First-principles data

| Formula | Space group | Functional | Theoretical energy band gap [eV] | expt. |
|---|---|---|---|---|
| Ca8Pd2Sb | C2/m | r2SCAN | 0.00 | - |
| Tl2CoMnCl6 | P-1 | HSE06 | 3.97 | - |
| MnH2I4 | P-1 | HSE06 | 3.47 | - |
| Ca2ScPuO6 | P21/c | r2SCAN | 1.29 | - |
| Zr2Se | P4/nmm | HSE06 | 0.00 | - |
| Ca5Pd2Sn | I4/mcm | r2SCAN | 0.00 | - |
| Mg2CrO2(BO3) | Pbam | r²SCAN+U | 3.43 | - |
| Ca3Ti2O7 | Cmcm | HSE06 | 3.80 | Ca3Ti2O7 (Cmc21): band gap = 3.94 eV (single crystal, 300 K, optical absorption) |
| In10IrS10 | Pbam | HSE06 | 0.00 | - |
| AgPbICl2 | P2_1/m | r²SCAN+rVV10 | 2.30 | - |
| Cs5AgAs2 | R-3m | HSE06 | 1.51 | - |
| Ca3Ce2ThP6 | C2/m | HSE06 | 1.05 | - |
| Ag2Mg3(AsO4)3 | C2/c | r2SCAN | 0.91 | - |
| Ba2PtCmO6 | Fm-3m | HSE06 | 0.00 | - |
| BaSrVS4 | P2_1/m | HSE06 | 1.44 | - |
| Gd2S3-type Sc2O3 | Pnma | HSE06 | 3.97 | Sc2O3 (bixbyite, Ia-3): band gap = 6.3 eV |